compound	symmetry	observed	method	atomic volume [Å3/atom]
cubic NiS (nickel sulfide)	Fm-3m, cubic	NiS (R3m): volume = 13.96 Å³/atom (diffraction)	PBE+D2	12.9
hexagonal Y2AlP3 (yttrium aluminum phosphide)	P-6m2, hexagonal	-	PBEsol	20.4